Computed values

DFT-r2SCAN run on SnSiO₄ in C222₁, #20 finished: unit-cell edge length a = 7.206 Å, lattice parameter b = 7.228 Å, lattice parameter c = 7.417 Å, density = 3.624 g/cm3, nearest-neighbor distance averaged over all atoms = 1.677 Å, shortest interatomic contact = 1.626 Å
DFT-PBE run on NaLiTaNbO₆ in R3, #146 finished: unit-cell edge length a = 5.389 Å, lattice parameter c = 13.94 Å
DFT-PBEsol run on Sc₂AlInN₄ in P2/m, #10, Ti substituting for Al, 1/4 substitution finished: unit-cell edge length a = 5.373 Å, lattice parameter b = 3.155 Å, lattice parameter c = 5.473 Å, doped-site bond distance d_avg, averaged over the 6 nearest neighbours = 2.170 Å, relative change in mean atomic volume = 0.385 %
DFT-PBEsol run on D019 Fe3Ga in P63/mmc, Cd substituting for Ga, 1 in 6 finished: unit-cell edge length a = 5.139 Å, lattice parameter c = 4.138 Å, doped-site bond distance d_avg, averaged over the 12 nearest neighbours = 2.627 Å, relative change in mean atomic volume = 2.474 %
DFT-PBE run on Zn5S2Se3 in I-4m2 finished: unit-cell edge length a = 3.970 Å, lattice parameter c = 28.04 Å, density = 4.718 g/cm3, nearest-neighbor distance averaged over all atoms = 2.414 Å, shortest interatomic contact = 2.380 Å
DFT-PBE run on phenacite-type germanium nitride, C substituting for N (site 1 of 2), 1/16 substitution finished: unit-cell edge length a = 8.185 Å, lattice parameter c = 3.107 Å, doped-site bond distance d_avg, averaged over the 3 nearest neighbours = 1.917 Å, relative change in mean atomic volume = 1.242 %
PBE+D3(BJ) run on AlBN2 in Cm finished: unit-cell edge length a = 9.361 Å, lattice parameter b = 2.809 Å, lattice parameter c = 8.103 Å, conventional unit cell angle β = 115.4 °
DFT-PBE run on InP in P63/mmc finished: unit-cell edge length a = 3.884 Å, lattice parameter c = 6.616 Å, density = 5.601 g/cm3, nearest-neighbor distance averaged over all atoms = 2.786 Å, shortest interatomic contact = 2.786 Å; vs experimental value: InP (F-43m): density 4.81 g/cm³
DFT-PBEsol run on Co₃PtSi₄ in R3, #146, Zn substituting for Co, 1/12 substitution finished: unit-cell edge length a = 6.378 Å, lattice parameter c = 7.931 Å, doped-site bond distance d_avg, averaged over the 13 nearest neighbours = 2.632 Å, relative change in mean atomic volume = 1.888 %
DFT-PBEsol run on HgGeSb₂ in R3m, #160 finished: unit-cell edge length a = 4.490 Å, lattice parameter c = 21.75 Å
DFT-PBEsol run on fcc ruthenium finished: unit-cell edge length a = 3.769 Å, density = 12.54 g/cm3, nearest-neighbor distance averaged over all atoms = 2.665 Å, shortest interatomic contact = 2.665 Å; vs experimental value: Ru (hexagonal, P63/mmc): density 12.3 g/cm³ (298 K)
DFT-PBEsol run on Be₄TeO₇ in F-43m, #216 finished: unit-cell edge length a = 7.605 Å; vs experimental value: a = 7.577 Å (cubic, neutron powder diffraction)
DFT-PBEsol run on ReFe3 in P63/mmc, Cd substituting for Re, 16.7% Cd finished: unit-cell edge length a = 5.059 Å, lattice parameter c = 4.032 Å, doped-site bond distance d_avg, averaged over the 12 nearest neighbours = 2.578 Å, relative change in mean atomic volume = 1.995 %
DFT-PBEsol run on BC15, sheet, middle pair finished: unit-cell edge length a = 9.939 Å, thickness excluding van der Waals radii = 0.000 Å, shortest B–B distance = 2.511 Å
DFT-PBEsol run on LaFeSi in P4/nmm, #129 finished: unit-cell edge length a = 4.046 Å, lattice parameter c = 7.022 Å, density = 6.438 g/cm3, nearest-neighbor distance averaged over all atoms = 2.530 Å, shortest interatomic contact = 2.303 Å; vs experimental value: a = 4.11, c = 7.16 Å (tetragonal layered 111-type, powder X-ray diffraction)
PBE+D3(BJ) run on Ga₂SeS in P3m1, #156 finished: unit-cell edge length a = 3.694 Å, lattice parameter c = 15.62 Å, density = 4.507 g/cm3, nearest-neighbor distance averaged over all atoms = 2.418 Å, mean interlayer d-spacing = 7.808 Å
DFT-PBEsol run on gallium antimonide (GaSb) in I-4m2, #119, Te substituting for Sb, (001)-oriented, in-plane biaxial strain of +3%, 1 of 16 sites doped finished: unit-cell edge length a = 4.452 Å, lattice parameter c = 5.956 Å, doped-site bond distance d_avg, averaged over the 4 nearest neighbours = 2.772 Å, relative change in mean atomic volume = 0.241 %
r2SCAN+D3(BJ) run on PtSeTe in P3m1 finished: unit-cell edge length a = 3.903 Å, lattice parameter c = 5.099 Å
DFT (LDA) run on bismuth selenide (Bi₂Se₃) in Pnma, #62 finished: unit-cell edge length a = 11.51 Å, lattice parameter b = 4.075 Å, lattice parameter c = 11.28 Å, density = 8.224 g/cm3, nearest-neighbor distance averaged over all atoms = 2.785 Å, shortest interatomic contact = 2.737 Å; vs experimental value: a = 11.83, b = 4.09, c = 11.62 Å (diffraction, on the paper's own axes); Bi2Se3 (tetradymite, R-3m): density 7.51 g/cm³
PBE+D3(BJ) run on hexagonal gallium(II) sulfide, Ge substituting for Ga, (0001)-oriented, in-plane biaxial strain of +0.8%, 1 of 16 sites doped finished: unit-cell edge length a = 3.617 Å, lattice parameter c = 15.47 Å, doped-site bond distance d_avg, averaged over the 4 nearest neighbours = 2.450 Å, relative change in mean atomic volume = 0.120 %
DFT-PBEsol run on YSc₂InN₄ in Pmm2, #25 finished: unit-cell edge length a = 3.266 Å, lattice parameter b = 4.623 Å, lattice parameter c = 6.518 Å, density = 5.900 g/cm3, nearest-neighbor distance averaged over all atoms = 2.257 Å, mean nearest-neighbour (NN) distance of indium for a coordination number of 6 = 2.352 Å
DFT-r2SCAN run on rock-salt yttrium nitride in Fm-3m, #225, Ti substituting for Y, 1/16 substitution finished: unit-cell edge length a = 4.860 Å, doped-site bond distance d_avg, averaged over the 6 nearest neighbours = 2.308 Å, relative change in mean atomic volume = -2.228 %
PBE+D3(BJ) run on HfMoS2Te2 in P3m1 finished: unit-cell edge length a = 3.462 Å, lattice parameter c = 12.97 Å, density = 7.324 g/cm3, nearest-neighbor distance averaged over all atoms = 2.585 Å, mean nearest-neighbour (NN) distance of hafnium for a coordination number of 3 = 2.489 Å
rev-vdW-DF2 run on WMoO₆ in Pmn2₁, #31 finished: unit-cell edge length a = 3.739 Å, lattice parameter b = 14.19 Å, lattice parameter c = 3.842 Å
DFT-PBE run on rock-salt zirconium nitride finished: unit-cell edge length a = 4.596 Å, density = 7.199 g/cm3, nearest-neighbor distance averaged over all atoms = 2.298 Å, shortest interatomic contact = 2.298 Å; vs experimental value: a = 4.567 Å (NaCl type), density 7.3 g/cm³ (cubic, 293 K)
DFT-PBEsol run on rhombohedral BiFeO3 in R3c, Sn substituting for Bi, 1 in 6 finished: unit-cell edge length a = 5.504 Å, lattice parameter c = 13.72 Å, doped-site bond distance d_avg, averaged over the 6 nearest neighbours = 2.142 Å, relative change in mean atomic volume = -0.801 %
DFT-PBE run on IrCuAl₄ in I422, #97 finished: unit-cell edge length a = 6.075 Å, lattice parameter c = 5.008 Å, density = 6.535 g/cm3, nearest-neighbor distance averaged over all atoms = 2.569 Å, shortest interatomic contact = 2.504 Å
DFT-PBE run on rh-indium oxide, Pb substituting for In, 1/12 substitution finished: unit-cell edge length a = 5.619 Å, lattice parameter c = 14.85 Å, doped-site bond distance d_avg, averaged over the 6 nearest neighbours = 2.336 Å, relative change in mean atomic volume = 1.961 %
DFT-PBE run on TaNbCo₄ in P-3m1, #164, Zr substituting for Ta, 16.7% Zr substitution finished: unit-cell edge length a = 4.780 Å, lattice parameter c = 7.746 Å, doped-site bond distance d_avg, averaged over the 16 nearest neighbours = 2.852 Å, relative change in mean atomic volume = 0.776 %
DFT-PBE run on GaAl₂As₃ in P3m1, #156 finished: unit-cell edge length a = 4.046 Å, lattice parameter c = 19.99 Å
DFT-PBEsol run on TaNbC in P3m1, #156 finished: unit-cell edge length a = 3.101 Å, lattice parameter c = 4.934 Å, density = 11.55 g/cm3, nearest-neighbor distance averaged over all atoms = 2.177 Å, shortest interatomic contact = 2.174 Å
DFT-PBEsol run on BiSbTe3, I substituting for Te (next to 2 Bi and 1 Sb) in a sheet, 1 in 12 finished: unit-cell edge length a = 4.397 Å, lattice parameter b = 7.446 Å, thickness excluding van der Waals radii = 7.480 Å, doped-site bond distance d_avg, averaged over the 3 nearest neighbours = 3.206 Å, areal strain based on area per atom = 2.717 %